DFT results

## L12 PdCu3 (Pm-3m)
optB86b-vdW results
remark: doubtful: it includes the strain energy of another functional's geometry
formation energy from the elements: -0.10 eV per atom

## Sr2IrO4 (I4/mmm, #139)
MS-B86bl results
N(E) within ~0.4 eV of EF: 0.386 states/eV per atom
DOS spin polarization near EF: -15.12 %
largest single-site spin moment (m_max): 0.428 Bohr magnetons
expt.: Sr2IrO4 (tetragonal layered perovskite, I41/acd): ordered moment = 0.36 μB (single crystal, for Ir, single-crystal neutron scattering)

## Co3Ga2Al (P4/mmm, #123), neutral N at an interstitial site, 24-atom supercell, elemental reference states
BEEF-vdW results
remark: doubtful: it includes the strain energy of another functional's geometry
E_f: 2.79 eV

## Fr2PtCl6 (Fm-3m, #225), Br dopant on a Cl site, on 1 of 24 sublattice sites
r2SCAN meta-GGA results
lattice parameter along the a axis: 10.51 Å
d_avg (doped site to nearest atom): 2.478 Å
lattice volume change on a per-atom basis: 0.615 %

## RaI3Br (P1)
r2SCANh results
calculated band-gap energy: 2.48 eV

## LuScCu2O2SeS (Imm2, #44)
SevenNet-0 (machine-learned potential) results
maximum phonon frequency at Γ (simulation cell): 580.4 cm-1

## CaInO2Cl (C2/m), neutral In vacancy, 30-atom cell, from the pure elements
DFT (PBEsol) results
E_f: 8.56 eV

## Ba2Sr2IrS6 (R32, #155)
DFT (PBEsol) results
ΔH_mix relative to Ba4IrS6 (R-3c) and Sr4IrS6 (R-3c): 12.03 meV per atom

## Ge5Si2C (Pm), Al substituting for Ge (site 4 of 5), 2.5% Al
r2SCAN+D3(BJ)-ATM results
N(E) within ~0.4 eV of EF: 0.112 states/eV per atom

## CaYO2Cl(010) slab (C2/m, #12), 3.9 Å thick layer
r2SCAN+D3(BJ)-ATM results
calculated band-gap energy: 4.15 eV

## YScZnIn (F-43m, #216), neutral Y antisite on the Zn site, 32-atom supercell, elemental reference states
HSE06 hybrid DFT results
remark: doubtful: it includes the strain energy of another functional's geometry
E_f: 1.48 eV

## SnNi2SeS2 (C2/m, #12)
rev-vdW-DF2 results
remark: doubtful: it includes the strain energy of another functional's geometry
formation energy from the elements: -0.43 eV per atom

## Nb2MoRu4Ag (P4/mmm)
DFT (PBEsol) results
N(E) within ~0.4 eV of EF: 0.769 states/eV per atom

## La2Ni3MnSi4 (P-4m2)
r2SCAN meta-GGA results
magnetic moment per atom: 0.31 μ_B/atom

## Ba3Sr3Bi2SbCl3 (Cm)
DFT-LDA results
remark: doubtful: it includes the strain energy of another functional's geometry
ΔH_mix relative to BaSrSbCl (R3m) and BaSrBiCl (R3m): 0.146 meV per atom

## Al5AsP3Sb (Cm, #8)
r2SCAN meta-GGA results
directionally averaged hole effective mass (harmonic mean): 0.348 m0
VRH shear modulus G: 46.03 GPa
Young's modulus (Voigt–Reuss–Hill average): 115.7 GPa
ΔH_mix relative to Al5As4Sb (Imm2) and Al5P4Sb (Imm2): 2.367 meV per atom
νH: 0.256
calculated Vickers hardness (empirical relation): 6.950 GPa

## MoSeTe (P63mc)
HSE06@PBE results
calculated Eg (direct): 1.661 eV

## GaSH (P1, #1), Al dopant on a Ga site (site 2 of 2), on 1 of 8 sublattice sites
r2SCAN+D3(BJ) results
lattice parameter along the a axis: 3.576 Å
unit-cell edge length b: 3.576 Å
unit-cell parameter c: 10.19 Å
mean distance between the dopant and its 4 nearest neighbours: 2.336 Å
lattice volume change on a per-atom basis: 0.203 %

## TiCl3 (C2/c, #15), neutral Cl vacancy (site 1 of 3), 32-site supercell, μ_Ti at the Ti-rich limit
HSE06+D3(BJ) results
remark: doubtful: it includes the strain energy of another functional's geometry
E_f: 0.58 eV

## PbMn2Cl6(11-20) slab (P-31m, #162), 9.7 Å thick layer
r2SCAN+rVV10 results
EA: 3.68 eV

## β-LiSn(001) slab, 17.1 Å thick layer
r2SCAN meta-GGA results
mean NN distance: 3.015 Å
z_max − z_min of the slab's atomic positions: 15.34 Å
min. internuclear distance: 2.993 Å

## TiMo2NbTe3Se5 (Pm, #6)
r2SCAN+rVV10 results
average volume per atom: 23.4 Å3/atom

## CaY2Cu (P4/mmm, #123), Au dopant on a Cu site, on 1 of 8 sublattice sites
PET-MAD-S 1.6 (machine-learned potential) results
substitution energy: -1.35 eV

## Sc2SbTe (R-3m), (11-20) surface, 6.2 Å film
HSE06 hybrid DFT results
N(E) within ~0.2 eV of EF: 0.385 states/eV per atom